Co11 Ta5 [P4mm, No. 99]; EAM (force field); C44 115.6 GPa; Poisson's ratio (Hill) 0.345; polycrystalline longitudinal elastic wave velocity vl 5.102 km s⁻¹; transverse sound velocity vt of the polycrystalline aggregate 2.482 km s⁻¹; Debye temperature from elastic wave velocities 356.1 K
Na6 Sn2 Zn1 [C2/m, No. 12], +3.6% biaxial strain in (010), no Poisson relaxation; optB88-vdW; density of states N(E) averaged over approximately EF ± 0.2 eV 0.116 states/eV per atom
SiPt [I-4m2]; WC; density of states N(E) averaged over approximately EF ± 0.2 eV 0.465 states/eV per atom; mean carrier speed at the Fermi energy 7.536 10⁵ m/s
ordered Ga0.5Al0.5Bi [P3m1, No. 156], under uniaxial strain of -3% in the [0001] direction; PW91; density of states N(E) averaged over approximately EF ± 0.2 eV 0.046 states/eV per atom
Ga1 S1, 2D sheet, constrained to the GaSe lattice; HSE06 hybrid DFT; conduction band minimum below the vacuum level 3.96 eV
Hf1 N3 Ti1 V1 [P3m1, No. 156], (11-20) in-plane biaxial strain of +0.8%; DFT (PBE) (remark: doubtful); lattice constant a 3.089 Å; unit cell dimension c 7.434 Å; density ρ 8.689 g/cm^3; mean NN distance 2.143 Å; minimum distance from V to its nearest neighbors 2.107 Å; distance from V to its farthest first-shell neighbor 2.156 Å
fluorite CeO2; CHGNet 0.3.0+D3(BJ) (machine-learned potential); cell volume per atom 13.4 Å³ per atom [experimental value: volume 13.19 Å³/atom (295 K, diffraction)]
B4 N1 P3 [P-43m, No. 215]; HSE06@PBE; calculated bandgap 1.40 eV
ordered W0.5Mo0.5O3 [Pmm2, No. 25], (001) in-plane biaxial strain of -2.4%; DFT (PBE); lattice constant a 3.700 Å; b lattice parameter 7.354 Å; unit cell dimension c 4.221 Å; density ρ 5.433 g/cm^3; mean NN distance 1.803 Å; minimum distance from W to its nearest neighbors 1.744 Å
Al3 O6 Ti1 [R3, No. 146]; SevenNet-l3i5 (machine-learned potential); modulus of rigidity (Hill average) 107.3 GPa; Young's modulus (Voigt–Reuss–Hill average) 277.5 GPa; C11 394.8 GPa; C12 177.5 GPa; C13 129.8 GPa; C33 356.2 GPa
ordered LiCl0.5Br0.5 [P3m1, No. 156], +2% biaxial strain in (0001), no Poisson relaxation; DFT (PBEsol); total (electronic + ionic) dielectric constant 5.1
C1 Ge1 Si2 [P-4m2, No. 115], under uniaxial strain of -1.6% in the [110] direction; DFT-LDA; cell volume per atom 14.7 Å³ per atom
low quartz (SiO2), (0001) in-plane biaxial strain of -1%; non-SCC DFTB (tight binding); energy difference ΔE with respect to the unstrained lattice 0.603 meV/atom; average in-plane stress (σxx + σyy)/2 (tensile > 0) -0.787 GPa
N4 Nb2 Ta1 Ti1 [P4/mmm, No. 123], at 4.5 GPa; PW91; density of states N(E) averaged over approximately EF ± 0.2 eV 0.443 states/eV per atom
defect chalcopyrite CdGa2S4; DFT (PBE); cell volume per atom 23.5 Å³ per atom [experimental value: volume 22.37 Å³/atom (diffraction)]
C1 P1 Ti1 W1 [P-6m2, No. 187], under uniaxial strain of +1% in the [0001] direction; DFT (PBE); strain averaged over the two transverse directions -0.359 %